Computed values

Within GFN1-xTB (tight binding), zinc-blende Si0.5Ge0.5 in F-43m is found to have a bulk modulus K of 76 GPa. Within LDA, bcc Fe in Im-3m (+0.75% uniaxial strain along [110]) is found to have a mean atomic volume of 10.4 Å³ per atom. Measurements on unstrained Fe (Im-3m) find a volume of 11.77 Å³/atom (300 K, diffraction). Within LDA, ordered SnS0.5Se0.5 in Pmn2_1 (+3% biaxial strain in the (010) plane) is found to have an electron effective mass of 0.23 m₀. Within WC, CuCd2GaTe4 in Cm is found to have a formation energy from the elements of -0.21 eV per atom.